- ReRh<sub>2</sub> in Cmcm, No. 63, ε<sub>biax</sub> = +2% in the (010) plane: PBEsol cell volume per atom 14.1 Å^3/atom
- cubic BaSnO3 in Pm-3m: PBEsol cell volume per atom 14.0 Å^3/atom; vs measured: volume 13.87 Å³/atom (diffraction)
- Zr3Bi2 in R-3m: LDA cell volume per atom 24.4 Å^3/atom
- 2H-ScCuO2 in P63/mmc: rigid-ion Morse (force field) cell volume per atom 12.7 Å^3/atom; vs measured: volume 12.79 Å³/atom (300 K, diffraction)
- SrAg<sub>3</sub>Ga in I4mm, No. 107: r2SCAN+SOC cell volume per atom 22.7 Å^3/atom
- kesterite-type CZGS, -3% biaxial strain in the (110) plane: r2SCAN cell volume per atom 17.9 Å^3/atom
- La<sub>2</sub>Y<sub>2</sub>Ge<sub>2</sub>O in I4/mmm, No. 139: PBEsol cell volume per atom 23.6 Å^3/atom
- Pd7Cu in Fm-3m: PBEsol cell volume per atom 14.2 Å^3/atom
- NiAu<sub>2</sub>Zn<sub>3</sub> in P4/mmm, No. 123: optB88-vdW cell volume per atom 14.8 Å^3/atom
- RbKAu2S2 in Amm2: PBEsol cell volume per atom 28.2 Å^3/atom
- TaNbAsP in Pmm2, No. 25: HSE06 cell volume per atom 16.4 Å^3/atom
- Pb<sub>2</sub>CdSn<sub>2</sub>S<sub>5</sub> in R-3m, No. 166, ε<sub>biax</sub> = -0.75% in the (0001) plane: PET-MAD-S 1.6 (machine-learned potential) cell volume per atom 24.4 Å^3/atom
- SrAg3Ga2 in P6/mmm: optB86b-vdW cell volume per atom 20.8 Å^3/atom
- Sc<sub>9</sub>Ni<sub>2</sub>Pd in Immm, No. 71: BEEF-vdW cell volume per atom 20.5 Å^3/atom
- VRu in P4/mmm, No. 123: HISS+SOC cell volume per atom 13.1 Å^3/atom; vs measured: volume 13.55 Å³/atom (diffraction)
- InAu<sub>2</sub>Sb in Pm, No. 6, -0.75% [010] uniaxial strain: r2SCAN+SOC cell volume per atom 21.9 Å^3/atom